First-principles data

* Ag (Fm-3m), +2% uniaxial strain along [110]: r2SCAN volume 17.4 Å³ per atom; vs experiment: unstrained Ag (Fm-3m): volume 16.87 Å³/atom (diffraction)
* Cu2TeF6 (P-31m): PBEsol volume 13.4 Å³ per atom
* Cs2K2OAt2 (I4/mmm): PET-MAD-S 1.6 (machine-learned potential) highest zone-centre vibration of the computed cell 242.0 cm⁻¹
* B7N6As (R3m): PBEsol volume 7.2 Å³ per atom
* TiHf3B4 (Pmm2): PBEsol lowest optical phonon at the zone centre (negative if imaginary) 119.3 cm⁻¹, electron-phonon coupling constant λ 0.424, electrons' mean free path at 300 K 4.740 nm
* ZrAuGe2 (P4/mmm): HSE06 formation energy -0.39 eV per atom
* Ni2B (I4/mcm), -2% biaxial strain in the (001) plane: optB88-vdW calculated band gap 0.00 eV; vs experiment: unstrained Ni2B (I4/mcm): band gap 0 eV (metallic, no gap)
* Ba2BeN2 (I4/mmm): r2SCAN+D4 (remark: doubtful) mean electronic relative permittivity 5.769, long-wavelength refractive index (mean over directions) 2.402